Calculated properties

| formula | space group | case | method | calculated band gap [eV] | experimental value |
|---|---|---|---|---|---|
| GeLaPt | P63/mmc, no. 194 | - | MS1 | 0.00 | GeLaPt (tI12 (LaPtSi type), I41md): band gap = 0 eV (a metal, no gap) |
| CuRh2 | I4/mmm, no. 139 | in the Au2Cu lattice | SCAN | 0.00 | - |
| BrCl3KPdRb | Pm, no. 6 | - | vdW-DF2 | 1.02 | - |
| Si2Ta2TiZr | I4mm, no. 107 | - | HSE | 0.00 | - |
| SZn | P63mc, no. 186 | -0.5% uniaxial strain parallel to [1-100] | CAM-B3LYP | 6.02 | unstrained SZn (β, F-43m): band gap = 3.6 eV (0 K) |
| Al2BaO4 | Ama2, no. 40 | under biaxial strain of +2% in the (001) plane | SCAN+rVV10 | 4.36 | Al2BaO4 (P63): optical gap = 6.5 eV (roughly, at 10 K, by ultraviolet excitation spectroscopy, on a powder) |
| AgNi2Ta | P4/mmm, no. 123 | - | r²SCAN | 0.00 | - |
| Cu4S2Se3Sn2Te | P1, no. 1 | - | HSE | 0.56 | - |
| BiBrO2Pb | I4mm, no. 107 | - | HSE12s | 2.72 | BiBrO2Pb (alloy, I4/mmm): band gap = 2.47 eV (optical absorption edge) |
| Mg6SeTe5 | R3, no. 146 | - | DD-PBE0 | 3.51 | - |
| K2ThSb2 | P-3m1 | - | r2SCAN+D3(BJ)-ATM+SOC | 0.97 | - |
| Cd2S3Zn | P-3m1, no. 164 | - | BEEF-vdW | 0.17 | - |
| HfScZnGa | F-43m | - | HSE | 0.00 | - |
| MoN3Y | Ama2, no. 40 | under biaxial strain of -0.75% in the (010) plane | MN15 | 3.74 | - |
| Cl3SnTl | R-3, no. 148 | - | r2SCAN0 | 5.01 | - |
| B8P5Sb3 | Pm, no. 6 | - | TASK | 0.41 | - |